First-principles data

rock-salt AgI / r²SCAN / volume: 29 Å3/atom; vs experiment: AgI (P6mm): volume = 34.45 Å³/atom (diffraction)
monoclinic Hf1 O5 Ti2 [Cc] / r²SCAN+U / volume: 11 Å3/atom
triclinic B28 C3 [P1] / r²SCAN / volume: 7 Å3/atom
orthorhombic Au1 Hf1 O5 Ti1 [Cmmm] / r²SCAN+U / volume: 13 Å3/atom
Sr2ZrSe4 [P21/c] / r²SCAN / volume: 28 Å3/atom
monoclinic As2 Au2 Ni1 [P2_1/c] / r²SCAN+rVV10 / volume: 17 Å3/atom
orthorhombic F5 Ge1 Sc1 Se1 [Imma] / r²SCAN+rVV10 / volume: 20 Å3/atom
trigonal N2 O7 Zr1 [P-31c] / r²SCAN+rVV10 / volume: 12 Å3/atom